Simulation summary

Hf₆Ga₂N (Fm3̄m, No. 225) | PET-OMat-S (machine-learned potential) | cell volume per atom: 18.5 A^3/atom
Zr₃CoSi₂(001) (Pnma, No. 62), 10.3 Å thin film | PBEsol | workfunction: 4.07 eV
BaPb2Br3I3 (P-6) | HSE06 | formation energy per atom: -1.34 eV per atom
MoSSe (P3m1, No. 156) | MS0 | calculated largest spacing between adjacent energy levels near the Fermi level: 0.633 eV | calculated E_LUMO − E_HOMO: 0.633 eV [experimental value: MoSSe (Janus 1H monolayer, P3m1): optical gap = 1.75 eV (monolayer, 77 K, photoluminescence)]
BeZnS2, (010) film, about 7 Å thick ({110} on the underlying cubic axes), with Se for the outermost S | PBEsol | electron affinity (EA): 3.29 eV
BaScTe₃ (P1̄, No. 2), Lu(Sc) defect, 1 out of 6 | PET-MAD-S 1.6 (machine-learned potential) (remark: doubtful: it relaxed to a cell whose proportions differ from the given one's by over 8%) | substitution energy: -0.31 eV
Sc4RhAu2Ag (R-3m), (11-20) surface, 9.4 Å film | r2SCAN | E_surf: 1.24 J/m^2
TaCuZn₂ (P4mm, No. 99) | PBEsol | cell volume per atom: 14.0 A^3/atom
Sc2NiIn2Sn4 (Cmmm), (100) surface, 8.5 Å film | r2SCAN | mean nearest-neighbour (NN) spacing: 2.781 Å | vertical distance between the film's topmost and bottommost nuclei: 6.646 Å | separation of the closest pair of atoms: 2.596 Å
Ca₂YAg (P4mm, No. 99) | PBEsol | cell volume per atom: 30.8 A^3/atom
SrAu₂AgZn₂(101̄0) (P3̄m1, No. 164), 11.6 Å thin film | r2SCAN | E_surf: 1.03 J/m^2
MgV2ZrO6 (R3), Ti substituting for V (site 1 of 2), 1 in 8 | HISS (remark: doubtful) | calculated largest spacing between adjacent energy levels near the Fermi level: 2.500 eV
SrInN, (100) film, about 10 Å thick (on the ordered crystal's own axes), with Li for the outermost In | PBEsol | D(E) averaged from about 0.2 eV below to about 0.2 eV above EF: 0.627 states/eV per atom
Sb₂TeSe₄ (C2/m, No. 12) | r²SCAN+D3(BJ) | cell volume per atom: 34.0 A^3/atom
Ba2SrPd (Immm), Cd substituting for Pd, 20% Cd | rMGGAC | D(E) averaged from about 0.4 eV below to about 0.4 eV above EF: 0.932 states/eV per atom
Hf4InC2Sb (P-6m2), (11-20) surface, 6.7 Å film | r²SCAN+SOC (remark: doubtful: it includes the strain energy of another functional's geometry) | E_surf: 1.98 J/m^2
copper germanium sulfide (Cu₂GeS₃) (Imm2, No. 44), B(Ge) defect, 1 out of 5 | HSEsol | D(E) averaged from about 0.4 eV below to about 0.4 eV above EF: 0.143 states/eV per atom
Ba₂GaAsP(100) (Pmmn, No. 59), 4.3 Å thin film | SevenNet-0 (machine-learned potential) | E_surf: 0.34 J/m^2
CsCl-type YbPd, neutral V(Pd) defect, 32-atom supercell, Pd-rich conditions | r2SCAN | formation energy E_f: 1.55 eV
pentatungsten trisilicide (W₅Si₃) (C2/c, No. 15), Zr(W) defect (15-fold site), 1 out of 20 | AM05 | D(E) averaged from about 0.4 eV below to about 0.4 eV above EF: 0.527 states/eV per atom
LiAg₃Br₄ (I4̄2m, No. 121), Zn(Li) defect, 1 out of 4 | PET-OMat-S+D3(BJ) (machine-learned potential) | substitution energy: 2.49 eV
ZrRh8Sb2 (Immm), (001) surface, 12.1 Å film | r2SCAN | mean nearest-neighbour (NN) spacing: 2.648 Å | vertical distance between the film's topmost and bottommost nuclei: 10.42 Å | separation of the closest pair of atoms: 2.609 Å
Hf2CN4 (P-3m1), (10-11) surface, 14.2 Å film | HSE06 | E_vac − E_VBM: 6.23 eV
Heusler TiCu₂Al | PBEsol+DMFT | largest paramagnetic-state d-shell local moment at long times: 0.106 μB | maximum equal-time d-shell moment: 1.660 μB